Task: estimate the PBEsol+D3(BJ) result for titanium(II) selenide (TiSe) (P6₃/mmc, #194) (-0.5% uniaxial strain along [0001]).
Answer: lowest Γ-point phonon frequency excluding acoustic modes (imaginary reported as negative) 186.2 cm^-1

Q: What does PET-OMat-S (machine-learned potential) give for MgIr₂Sn₂ (P3̄m1, #164)?
A: The Voigt–Reuss–Hill shear modulus is 51.20 GPa, the Young's modulus (Voigt–Reuss–Hill average) is 134.2 GPa, the elastic stiffness c11 is 171.3 GPa, the elastic stiffness c12 is 80.71 GPa, the elastic stiffness c13 is 81.66 GPa and the elastic stiffness c33 is 241.1 GPa.

Q: What does HSEsol give for In₂GaTe₂Se (P3̄m1, #164) (+1.5% biaxial strain in the (11-20) plane)?
A: The mean atomic volume is 26.1 Å^3/atom.

Task: estimate the rVV10 result for GaSe (C2/m).
Answer: heat of formation -0.54 eV atom⁻¹
Experimentally, GaSe (P-6m2) has a formation enthalpy of -159 kJ/mol (298 K).

Q: What does SOGGA11 give for CaAlGaSe4 (Ama2) (remark: doubtful)?
A: The orientationally averaged effective hole mass (harmonic average) is 0.618 m0.

Task: estimate the OFR2 result for AgSb₂ (P3̄m1, #164).
Answer: mean atomic volume 24.8 Å^3/atom

Q: What does HSE give for Y₆InAgZn₄ (I4/mmm, #139)?
A: The calculated energy gap is 0.00 eV.

Task: estimate the GGA-PBEsol result for Cs2SrCaI2Br4 (I4/mmm).
Answer: mean atomic volume 41.4 Å^3/atom

Task: estimate the GGA-PBEsol result for K₂PtSb₂ (Cmcm, #63).
Answer: mean atomic volume 31.3 Å^3/atom

Q: What does PET-MAD-S 1.6 (machine-learned potential) give for Si₅Sn (I4̄m2, #119)?
A: The heat of formation is 0.10 eV atom⁻¹.

Task: estimate the r2SCAN+D3(BJ)-ATM result for dilithium oxide (Li₂O) (P4₂/mnm, #136) (-3.6% biaxial strain in the (110) plane) (remark: without LO-TO splitting).
Answer: ω_max(Γ) 796 cm^-1
In the lab, unstrained Li2O (antifluorite, Fm-3m) shows a highest zone-centre phonon of 520 cm⁻¹ (powder, Raman spectroscopy).

Q: What does r²SCAN give for CsLiZnS2 (I-4m2) (remark: without LO-TO splitting)?
A: The ω_max(Γ) is 415 cm^-1.

Q: What does MACE-MPA-0 (machine-learned potential) give for AgPtCu (P4/nmm, #129)?
A: The lowest Γ-point phonon frequency excluding acoustic modes (imaginary reported as negative) is 56.66 cm^-1.

Task: estimate the PET-OMat-S (machine-learned potential) result for CrAg₅ (Cmmm, #65).
Answer: compression modulus 79 GPa

Q: What does optB88-vdW give for AgTlSnF6 (P312)?
A: The electron band mass is 0.72 m0.

Task: estimate the GGA-PBEsol result for Sr₂CdCu (R3m, #160).
Answer: electron-phonon resistivity at 300 K 17.9 μΩ·cm

Q: What does LDA give for Zn2InN (P63/mmc)?
A: The electronic DOS in a window of about ±0.2 eV centered on the Fermi energy is 0.372 states/eV per atom.

Q: What does LDA give for InAl₄Sb₅ (I4̄m2, #119) (-2.4% biaxial strain in the (001) plane, other dimensions held)?
A: The calculated minimum direct energy gap is 1.002 eV.

Q: What does GGA-PBEsol give for Ga₂Al₃P₃Sb₂ (Imm2, #44)?
A: The longitudinal acoustic velocity (polycrystalline average) is 5.550 km s⁻¹, the v_t (polycrystal) is 3.150 km s⁻¹ and the elastic-constant Debye temperature T_D is 364.5 K.

Task: estimate the AM05 result for Ba₃Mg₂Zn (P4/mmm, #123).
Answer: electronic DOS in a window of about ±0.2 eV centered on the Fermi energy 0.756 states/eV per atom

Task: estimate the BEEF-vdW result for In₃Ga (Pm3̄m, #221) (remark: doubtful).
Answer: mean carrier speed at the Fermi energy 9.339 10⁵ m/s

Task: estimate the HSE result for HfAgPtZn (I4̄m2, #119).
Answer: elastic stiffness c13 144.1 GPa, elastic stiffness c33 168.8 GPa, elastic stiffness c44 47.08 GPa and Poisson's ratio from the Hill-averaged bulk and shear moduli 0.415

Q: What does evGW0@PBEsol give for diindium trioxide (In₂O₃) (R3̄, #148) (+2.25% shear strain between [11-20] and [1-100])?
A: The calculated energy gap is 2.46 eV.
When unstrained In2O3 (bixbyite, Ia-3) is measured, the band gap is 2.9 eV.

Q: What does HSE give for CaZrPd₂ (P4/mmm, #123) (remark: doubtful)?
A: The electronic DOS in a window of about ±0.2 eV centered on the Fermi energy is 0.476 states/eV per atom and the mean carrier speed at the Fermi energy is 5.397 10⁵ m/s.

Q: What does LDA give for Mn₂FeSi (F4̄3m, #216) (remark: not the ground state; doubtful)?
A: The electronic DOS in a window of about ±0.2 eV centered on the Fermi energy is 0.500 states/eV per atom, the mean carrier speed at the Fermi energy is 1.566 10⁵ m/s, the spin polarization near E_F is 71.98 % and the maximum spin magnetic moment on a single atom is 2.498 Bohr magnetons.

Q: What does optB86b-vdW give for TiZn2 (P-3m1)?
A: The calculated energy gap is 0.00 eV.

Q: What does WC give for TiMoN (P4/nmm, #129)?
A: The electronic DOS in a window of about ±0.2 eV centered on the Fermi energy is 0.613 states/eV per atom.

Q: What does GGA-PBEsol give for HfRu₂P₂ (I4/mmm, #139)?
A: The elastic stiffness c33 is 418.4 GPa, the elastic stiffness c44 is 60.19 GPa, the directionally averaged bare plasma frequency is 5.038 eV, the ħω_p,ab is 4.504 eV, the c-axis Drude plasma frequency is 5.964 eV and the ρ_0λ averaged over transport directions is 12.71 10⁻¹⁶ Ω m².

Task: estimate the LDA result for Ru₂Si (Fm3̄m, #225) (remark: without LO-TO splitting).
Answer: ω_max(Γ) 413 cm^-1

Q: What does HSE give for LiZn2GaS4 (I-42m) (at 5 GPa)?
A: The calculated energy gap is 4.03 eV.

Task: estimate the optB88-vdW result for Zr₆CuSi₂ (P6̄2m, #189).
Answer: electronic DOS in a window of about ±0.2 eV centered on the Fermi energy 1.131 states/eV per atom

Q: What does PET-OMAD-S (machine-learned potential) give for Rh₃In₄ (Cmmm, #65)?
A: The compression modulus is 133 GPa.